formula  space group  system  functional  remark  result  experiment
ScSbTe(001) surface  No. 62  14.5 Å thick  HSE  -  theoretical direct band gap 0.722 eV  -
Zr₃Se₄  No. 12  -  HSE  -  D(E) averaged from about 0.2 eV below to about 0.2 eV above EF 0.447 states/eV per atom  -
Zr₃RuRh₂  No. 123  Mn substituting for Ru (Mn_Ru), site fraction 1/4  HSE  -  D(E) averaged from about 0.4 eV below to about 0.4 eV above EF 0.586 states/eV per atom  -
Ti₃Co₂Au₃  No. 189  -  GGA-PBEsol  -  volume 14.6 Å³/atom  -
V₂GaC  No. 194  Au substituting for vanadium (Au_V), site fraction 1/16  rev-vdW-DF2  doubtful: it includes the strain energy of another functional's geometry  substitutional energy 3.62 eV  -
HfRu2FeC  P2/m  Nb substituting for Hf, 1 in 6  r2SCAN+SOC  doubtful: it includes the strain energy of another functional's geometry  substitutional energy 1.27 eV  -
TiW2Mn  F-43m  (110) surface, 6.5 Å film  r²SCAN  doubtful  D(E) averaged from about 0.2 eV below to about 0.2 eV above EF 1.033 states/eV per atom; spin polarisation of the electronic states near the Fermi level -12.25 %; largest atomic spin magnetic moment 3.561 Bohr magnetons  -
HfTi₂N  No. 65  Cr substituting for Ti (Cr_Ti), site fraction 1/18  SevenNet-0 (machine-learned potential)  -  substitutional energy 1.06 eV  -
L12-ordered CoPt₃  -  Zn substituting for Co (Zn_Co), site fraction 1/8  r2SCAN+rVV10  doubtful  substitutional energy -0.88 eV  -
Ba₂LaRuO₆  No. 148  Zn substituting for Ru (Zn_Ru), site fraction 1/4  GGA-PBEsol  not the ground state  largest atomic spin magnetic moment 1.369 Bohr magnetons  -
HfTi₃VN₅  No. 8  -  HSEsol  -  D(E) averaged from about 0.4 eV below to about 0.4 eV above EF 0.268 states/eV per atom  -
SbTeBr  No. 156  two-dimensional crystal, 2-layer slab  HSE12  doubtful  electron affinity 5.74 eV  -
Mg₂TaN₃  -  (100)-cut slab, thickness ≈ 10 Å, indexed as {11-20} in the underlying hexagonal cell  HISS  -  theoretical direct band gap 4.582 eV  -
RuPtNi₂Si₈  No. 2  neutral missing Ni atom (V_Ni), vs. pure elements, 36 atoms/cell  r²SCAN  -  defect formation enthalpy ΔHf 2.82 eV  -
Rh3PtTe8  C2/m  neutral Rh vacancy (site 1 of 2), 36-atom cell  r²SCAN  -  D(E) averaged from about 0.4 eV below to about 0.4 eV above EF 0.423 states/eV per atom  -
KTl2TaSe4  I-42m  Cd substituting for Tl, 25% Cd  r²SCAN  -  unit-cell parameter c 8.095 Å; mean dopant–neighbour distance over the 4 closest atoms 2.947 Å; lattice volume change on a per-atom basis -3.669 %  -
Zr₃Te(110) surface  No. 123  5.2 Å thick  r2SCAN+D3(BJ)-ATM  -  surface energy 1.43 J m-2  -
Ca₂CuSb  No. 139  -  optB88-vdW  -  Hill shear modulus 29.25 GPa; VRH Young's modulus 72.19 GPa; stiffness matrix element C11 82.98 GPa; stiffness matrix element C12 30.04 GPa; stiffness matrix element C13 22.67 GPa; stiffness matrix element C33 90.35 GPa  -
ScPtZn  P-62m  -  HSE  -  D(E) averaged from about 0.4 eV below to about 0.4 eV above EF 0.555 states/eV per atom; Hill shear modulus 23.45 GPa; VRH Young's modulus 66.13 GPa; stiffness matrix element C11 161.5 GPa; stiffness matrix element C12 113.5 GPa; stiffness matrix element C13 111.5 GPa  -
LaIrGa3  I4mm  (100) surface, 6.4 Å film  r²SCAN  -  surface energy 1.25 J m-2  -
hexagonal YInO₃  No. 185  -  HSE  -  theoretical largest energy gap near the Fermi level 3.567 eV; theoretical electronic gap between occupied and empty levels 3.567 eV  band gap = 3.8 eV (powder, diffuse reflectance edge)
BaHg₂(110) surface  No. 74  4.3 Å thick  r²SCAN  doubtful  D(E) averaged from about 0.2 eV below to about 0.2 eV above EF 0.574 states/eV per atom  -
CaPd₂In₇(100) surface  No. 139  9.2 Å thick  r2SCAN+SOC  doubtful: it includes the strain energy of another functional's geometry  surface energy 0.79 J m-2  -
Zn₂TiO₄  No. 95  Si substituting for Zn (Si_Zn) (6-fold site), site fraction 1/8  GGA-PBEsol  -  substitutional energy -1.17 eV  -
LaPd₄Se₂  No. 136  K substituting for La (K_La), site fraction 1/4  SCAN+rVV10  doubtful: it includes the strain energy of another functional's geometry  substitutional energy 2.67 eV  -
BaCu2P2  P4/nmm  (100) surface, 6.3 Å film  r²SCAN  -  surface energy 0.75 J m-2  -
TiV5CrMo  Immm  -  HISS  -  D(E) averaged from about 0.4 eV below to about 0.4 eV above EF 1.018 states/eV per atom; TiV₅Mo₂–TiV₅Cr₂ mixing energy (I4/mmm endmembers as reference) 14.97 meV/atom  -
ZrSeTe  No. 186  two-dimensional crystal, 5-layer slab  HSE06+D3(BJ)  -  electron affinity 4.89 eV  -
Ca₂PF(010) surface  No. 59  4.2 Å thick  r²SCAN  -  mean nearest-neighbor separation 2.449 Å; film thickness t from the outermost nuclear positions 2.823 Å; shortest interatomic distance 2.232 Å  -
Hf2Zr2NbN5  C2  W substituting for Zr (site 1 of 2), 1 in 6  r²SCAN  -  unit cell dimension a 5.518 Å; lattice parameter b 16.03 Å; unit-cell parameter c 3.189 Å; mean dopant–neighbour distance over the 6 closest atoms 2.252 Å; lattice volume change on a per-atom basis -1.069 %  -
ilmenite-type LiNbO₃  -  Hg substituting for Li (Hg_Li), site fraction 1/8  GGA-PBEsol  -  theoretical largest energy gap near the Fermi level 2.852 eV; theoretical electronic gap between occupied and empty levels 0.029 eV  undoped LiNbO3 (R3c): optical gap = 3.8 eV (single crystal, approximate, absorption edge at 330 nm)
Ni₆Zn₂C(111) surface  No. 225  12.5 Å thick  HSE  -  theoretical band-gap energy 0.00 eV  -